## CaNiZnAl2 in I4mm
PET-OMat-S (machine-learned potential) results
compression modulus: 70 GPa

## HgCu2SiS2Se2 in Fmm2
PET-OMAD-S (machine-learned potential) results
compression modulus: 72 GPa

## trigonal Ca$_{3}$LaAl$_{8}$ in P3m1, no. 156
MACE-MPA-0 (machine-learned potential) results
compression modulus: 61 GPa

## tetragonal Pb$_{2}$CaBiBr$_{2}$Cl in P4/mmm, no. 123
PBEsol results
compression modulus: 33 GPa

## tetragonal MgScSi$_{2}$ in P4/mmm, no. 123
PBEsol results
compression modulus: 83 GPa

## monoclinic FrAgCu$_{2}$TeSe in Cm, no. 8, superlattice with 1/1 periodicity
PET-MAD-S 1.6+D3(BJ) (machine-learned potential) results
remark: doubtful: it relaxed to a cell whose proportions differ from the given one's by over 8%
compression modulus: 19 GPa

## rhombohedral BaMgTe$_{2}$ in R3m, no. 160
PBEsol results
compression modulus: 39 GPa

## tetragonal In$_{5}$N$_{4}$Sb in I$\bar{4}$, no. 82
PBEsol results
compression modulus: 103 GPa

## orthorhombic ordered Cs$_{0.5}$Rb$_{0.5}$Te in Pmc2$_{1}$, no. 26
LDA results
remark: doubtful: it relaxed to a cell whose proportions differ from the given one's by over 8%
compression modulus: 20 GPa

## BaAg2Sn3 in P6/mmm
PBEsol results
compression modulus: 56 GPa

## hexagonal Al$_{3}$As$_{2}$Sb in P6$_{3}$mc, no. 186
PBEsol results
compression modulus: 64 GPa

## rhombohedral Ti$_{3}$N$_{4}$ in R$\bar{3}$m, no. 166
PBEsol results
compression modulus: 235 GPa
measured: Ti3N4 (I-43d): bulk modulus 290 GPa (X-ray P-V equation of state in a diamond anvil cell)